DFT results

Q: What does PET-OMAD-S (machine-learned potential) give for zinc-blende SiGe (uniaxial [001] strain of +2.4%)?
A: The volume is 21.4 Å³ per atom.

Q: What does HSE06 hybrid DFT give for HfPtPdCu [I-4m2] (biaxial ε_∥ = +1.6%, (001) plane)?
A: The volume is 15.6 Å³ per atom.

Task: estimate the optPBE-vdW result for MgAl2Te4 [P4/nbm].
Answer: volume 30.8 Å³ per atom

Task: estimate the rev-vdW-DF2 result for MoPtAl2 [P4/mmm] (biaxial ε_∥ = -2%, (001) plane).
Answer: volume 14.6 Å³ per atom

Q: What does AM05 give for GaIn4P2As3 [I-4m2]?
A: The volume is 26.0 Å³ per atom.

Task: estimate the DFT (PBEsol) result for Ni3PdO4 [Fmmm].
Answer: volume 10.3 Å³ per atom

Task: estimate the HSE06 hybrid DFT result for Ta4GeSn3 [Cm].
Answer: volume 19.4 Å³ per atom

Task: estimate the PET-OMAD-S (machine-learned potential) result for Ba2SrSO6 [Fm-3m].
Answer: volume 13.5 Å³ per atom

Task: estimate the PET-OMat-S (machine-learned potential) result for ilmenite-type SnTiO3.
Answer: volume 15.8 Å³ per atom

Task: estimate the PET-MAD-S 1.6 (machine-learned potential) result for Pb4MgS5 [R-3m] (under an applied pressure of 0.5 GPa).
Answer: volume 24.7 Å³ per atom

As measured, AlPO4 (P3121) has a volume of 12.86 Å³/atom (diffraction).
Task: estimate the r2SCAN meta-GGA result for β-cristobalite AlPO4 [F-43m].
Answer: volume 17.5 Å³ per atom

Q: What does DFT (PBEsol) give for Sr2PdCu [R3m]?
A: The volume is 31.1 Å³ per atom.